1. TaW2S4 [C2/m, monoclinic]: r2SCAN DOS near EF (about ±0.2 eV) 0.340 states/eV per atom
2. VTaNbIr [F-43m, cubic]: PBEsol formation energy -0.4 eV atom⁻¹
3. PtLiAgSb [F-43m]: SevenNet-0 (machine-learned potential) volume 18 Å3/atom
4. MgHg2Cl6 [C2/m]: rVV10 effective mass of electrons 0.38 m0
5. W2MoS5Se [Cm, monoclinic]: SCAN+rVV10 formation energy -0.9 eV atom⁻¹
6. Ag2CuPS4 [I-4, tetragonal]: rSCAN (remark: doubtful: it includes the strain energy of another functional's geometry) formation energy -0.3 eV atom⁻¹
7. bixbyite Ga2O3: SevenNet-l3i5 (machine-learned potential) volume 10 Å3/atom; vs experiment: Ga2O3 (C2/m): volume = 10.44 Å³/atom (273 K, diffraction)
8. CoPt3 [Pm-3m, cubic], +3% biaxial strain in (001), no Poisson relaxation: MEAM (force field) ΔE vs. the undeformed cell 39.05 meV atom⁻¹, mean in-plane stress σ∥ (positive = tensile) 13.39 GPa
9. NbRhSn half-Heusler, +1.5% strain along [111], no Poisson relaxation: OFR2 ΔE vs. the undeformed cell 3.187 meV atom⁻¹, σ_uniaxial (tensile > 0) 3.810 GPa
10. Ga2AlB3N2As4 [Cm]: PET-MAD-S 1.6 (machine-learned potential) volume 14 Å3/atom
11. La2S2Te [Immm, orthorhombic]: HSE06 calculated lowest direct band-gap energy E_dir 3.002 eV
12. Cd4SeS2Te [Pm, monoclinic]: HSE06 crystal density 5.223 g cm⁻³, mean nearest-neighbour (NN) spacing 2.600 Å, lattice constant a 7.056 Å, unit-cell parameter b 4.331 Å, c-axis lattice parameter 7.493 Å, angle between the a and c axes of the conventional cell 90.10 °
13. ZrPtGe [F-43m], at 1.5 GPa: rMGGAC calculated lowest direct band-gap energy E_dir 2.070 eV
14. Ga2PSb [R3m, rhombohedral]: r2SCAN calculated VBM–CBM gap 0.0 eV
15. SrAu2AgGe [Imm2, orthorhombic]: PET-MAD-S 1.6 (machine-learned potential) B0 74 GPa
16. Ca4AsBiO [I4mm, tetragonal]: HLE16 average ε∞ 8.117, long-wavelength refractive index n∞ averaged over polarisation directions 2.849
17. MgAg2Cu [I4/mmm], +1.2% biaxial strain in the (110) plane: r2SCAN (remark: without LO-TO splitting) highest-frequency Γ mode without LO–TO splitting 256 cm⁻¹
18. SrAg2Zn [R3m, rhombohedral]: PBEsol formation energy -0.2 eV atom⁻¹
19. CuAlSe2 [P4_2/m, tetragonal], (001) plane strained biaxially by +0.75%: r2SCAN volume 27 Å3/atom; vs experiment: unstrained CuAlSe2 (I-42d): volume = 21.54 Å³/atom (diffraction)
20. Sr2NbO4 [I4/mmm, tetragonal], at 5 GPa: HSE06 lowest optical phonon frequency at Γ (imaginary shown as negative) 102.5 cm⁻¹
21. LuSeH [P-6m2, hexagonal]: r2SCAN+D4 formation energy -1.6 eV atom⁻¹
22. CsMgTlF4 [I4mm, tetragonal]: evGW0@r2SCAN calculated VBM–CBM gap 7.2 eV
23. GdYIr3Ga [R3m], at 8 GPa: PET-OMat-S (machine-learned potential) lowest optical phonon frequency at Γ (imaginary shown as negative) 56.46 cm⁻¹
24. TaCu3 [Pm-3m, cubic]: SevenNet-l3i5 (machine-learned potential) B0 154 GPa
25. HfZrPdZn [P4mm, tetragonal]: r2SCAN+SOC volume 18 Å3/atom
26. BaIrGeO6 [P312]: HSEsol (remark: not the ground state) volume 14 Å3/atom
27. SnS2 [Pnnm, orthorhombic], same cell size and shape as PbS2: LDA (remark: doubtful: the gap is so narrow that the bands may be crossed or inverted) calculated VBM–CBM gap 0.1 eV; vs experiment: unstrained SnS2 (2H, P-3m1): band gap = 2.2 eV (indirect)
28. Mn2FeIn [F-43m, cubic]: HSE06 (remark: not the ground state) total magnetic moment per atom 2.9 μ_B/atom
29. MgZn2CdS2Se2 [Pm, monoclinic]: SCAN+rVV10 formation energy -1.0 eV atom⁻¹
30. Sc2RhZn [Fm-3m]: PET-OMAD-S (machine-learned potential) (remark: without LO-TO splitting) highest-frequency Γ mode without LO–TO splitting 249 cm⁻¹
31. Ga4SeS3 [Cm]: r2SCAN+D3(BJ) lowest optical phonon frequency at Γ (imaginary shown as negative) 70.44 cm⁻¹
32. Ag2Cu5Al [I4/mmm, tetragonal]: r2SCAN+SOC DOS near EF (about ±0.2 eV) 0.248 states/eV per atom